Within r²SCAN+rVV10, monoclinic C10H12N4O (P2/c) is found to have an electron mass (along b) of 1.5 m_e, an electron mass (along c) of 2.1 m_e and an electron mass (normal to the bc plane) of 5.7 m_e.
Within DFT (r2SCAN), tetragonal Co2 Rh1 Ta1 (P4/mmm) is found to have a volume of 12.9 Å³/atom.
rhombohedral Ag1 Co1 Pd2 Sc4 (R-3m) was studied in DFT (r2SCAN), where its log moment slope with log volume equals 1.63 and its hydrostatic bulk modulus equals 105 GPa.
Within r²SCAN+rVV10, monoclinic Ca1 F6 Ru1 (C2/m) is found to have an energy of formation of -2.83 eV/atom.
Within DFT (r2SCAN), Ruddlesden–Popper SrDy2Al2O7 is found to have a shear modulus of 121 GPa, a Young's modulus of 299 GPa, a Poisson ratio of 0.24, a density of 7.25 g/cm³, a hydrostatic bulk modulus of 193 GPa and a universal anisotropy index of 0.21. When it is measured, the shear modulus is 109 GPa (polycrystal, sound velocity), the Poisson's ratio is 0.257 (polycrystal, sound velocity) and the bulk modulus is 188 GPa (polycrystal, sound velocity).
Within DFT (r2SCAN), tetragonal B2 Be1 Rh5 Sc2 (P4/mbm) is found to have a colour CIELAB (L*) of 75, a colour CIELAB (a*) of -1, a colour CIELAB (b*) of 2 and a colour CIELAB (C*) of 3.
Within r²SCAN + spin-orbit coupling, cubic calcium sulfoaluminate is found to have a r2SCAN gap with the coupling of 5.40 eV.
MgNiPt2 (Cmmm) was studied in DFT (r2SCAN), where its reflectance (450 nm) equals 58 %, its reflectance (550 nm) equals 59 %, its reflectance (633 nm) equals 62 % and its reflectance (650 nm) equals 63 %.